DFT results

Compound; Symmetry; System; Method; Remark; Atomic volume [Å³ per atom]; measured
GaInPd2Ti2; P-6m2; -; PET-OMAD-S (machine-learned potential); -; 16; -
HgCu2SiSSe3; Cm; -; r2SCAN; -; 22; -
cassiterite (SnO2); -; -1.2% biaxial strain in the (100) plane; PBEsol; -; 12; unstrained SnO2 (P42/mnm): volume 11.97 Å³/atom (diffraction)
cubic GaFeMn2; -; -2% biaxial strain in the (001) plane; HSE06; doubtful; 15; -
Lu4Te5S; Pm; -; HSE06; -; 33; -
Zn2HgCdTe4; I-4; -; LDA; -; 30; -
Sc3BC3; P4/mmm; -; PET-OMAD-S (machine-learned potential); -; 12; -
Ni3ZnC; Pm-3m; +0.8% biaxial strain in the (001) plane; HSE06; -; 10; -
PdMn2Sc3; P4/mmm; -; BLYP; doubtful; 18; -
CaNaRb2F6; Fm-3m; at 12 GPa; r2SCAN; -; 14; -
orthorhombic tridymite (SiO2); C222_1; +1% biaxial strain in the (001) plane; PBEsol; -; 16; unstrained SiO2 (C2221): volume 15.08 Å³/atom (diffraction)
InTlNa2I4; P2/m; -; r2SCAN; -; 39; -